Calculated properties

Crystal	Space group	System	measured	Functional	Remark	Mean atomic volume [A^3/atom]
LuAlO3	R3c	-	-	PET-MAD-S 1.6 (machine-learned potential)	-	10.0
cubic perovskite AlYO₃	-	external pressure of 10 GPa	AlYO3 (P63/mmc) at ambient pressure: volume = 12.34 Å³/atom (diffraction)	MACE-MPA-0+D3(BJ) (machine-learned potential)	-	9.6
BaSr3F8	R-3m	+1% biaxial strain in the (0001) plane	-	GGA-PBEsol	-	17.1
In₄YN₅	I4/m, tetragonal	under biaxial strain of -0.75% in the (001) plane	-	GGA-PBEsol	-	12.8
PbGa₄Si	R3m, rhombohedral	-2% uniaxial deformation along [0001]	-	GGA-PBEsol	-	20.7
GaScLa₂O₆	Fm-3m, cubic	-	-	MACE-MPA-0 (machine-learned potential)	-	12.7
ReO3-type AlF₃	-	+3% uniaxial deformation along [001]	unstrained AlF3 (R-3c): volume = 10.90 Å³/atom (diffraction)	PET-OMat-S (machine-learned potential)	-	12.3
WN₂	Fd-3m, cubic	+4.5% uniaxial deformation along [001]	unstrained WN2 (R-3m): volume = 13.18 Å³/atom (diffraction)	PET-MAD-S 1.6 (machine-learned potential)	-	25.9
Sn₂HfS₅Se	P3m1, trigonal	-	-	r2SCAN+D3(BJ)	-	23.3
GeZrN₂	P-6m2, hexagonal	-	-	GGA-PBE	-	12.9
PbCaF₄	R-3m, rhombohedral	-	-	SevenNet-l3i5 (machine-learned potential)	-	16.0
Zn₂CdS₂Se	P3m1, trigonal	-	-	MACE-MPA-0+D3(BJ) (machine-learned potential)	-	22.2
Sn2GeSi5	Pmm2	-	-	GGA-PBEsol	-	23.6
VSc₂	P-6m2, hexagonal	-	-	GGA-PBEsol	-	19.1
Zr₄CAs₄	I4/mmm, tetragonal	external pressure of 0.5 GPa	-	PET-MAD-S 1.6+D3(BJ) (machine-learned potential)	-	25.7
ordered Mo₀.₅W₀.₅S₂	P-6m2, hexagonal	under biaxial strain of -2% in the (0001) plane	-	PBE+D3(BJ)	-	16.8
GaAlPSb	R3m	+1% biaxial strain in the (0001) plane	-	MACE-MPA-0 (machine-learned potential)	-	25.2
Fe	Fm-3m, cubic	-	volume = 11.58 Å³/atom (diffraction)	LDA	doubtful	9.7
Zn₄SSe₂Te	P3m1, trigonal	under biaxial strain of +0.8% in the (0001) plane	-	GGA-PBE	-	24.4
ordered Sn₀.₂Si₀.₈C	R3m, rhombohedral	+1.5% uniaxial deformation along [11-20]	-	GFN1-xTB (tight binding)	-	11.8
Ti₂ZrHfSi₄	Pm, monoclinic	under biaxial strain of +1.5% in the (010) plane	-	SevenNet-l3i5 (machine-learned potential)	-	16.6
Bi₂Mg₂Yb	P-3m1, trigonal	under biaxial strain of -2.4% in the (0001) plane	unstrained Bi2Mg2Yb (P-3m1): volume = 29.57 Å³/atom (173 K, diffraction)	SevenNet-0 (machine-learned potential)	-	30.1
calcite-type GaBO₃	-	under biaxial strain of +3% in the (0001) plane	unstrained GaBO3 (R-3c): volume = 8.53 Å³/atom (100 K, diffraction)	GGA-PBEsol	-	8.9
TaWC2	R-3m	+2.4% uniaxial strain along [0001]	-	GGA-PBE	-	11.0
Pd3Bi2AlI2	I-4m2	at 4.5 GPa	-	r2SCAN+rVV10	-	23.2
ordered Si₀.₅Sn₀.₅	Fm-3m, cubic	-	-	GGA-PBE	-	22.6
VGaC₂	P3m1, trigonal	under biaxial strain of +1% in the (0001) plane	-	GGA-PBEsol	-	12.1
Ni₄Mn₁₃Sm₂C₂	C2/m, monoclinic	-	-	GGA-PBE	-	12.7
NbTiCrN₃	P3m1, trigonal	under biaxial strain of -1% in the (11-20) plane	-	GGA-PBEsol	-	9.3
SnSiGe₂O₈	P-1, triclinic	-	-	MS2	-	9.7
PTaF₈	Cmmm, orthorhombic	external pressure of 1.5 GPa	-	SevenNet-0+D3(BJ) (machine-learned potential)	-	13.1
V3Ni	Pm-3n	-	-	GGA-PBE	-	12.7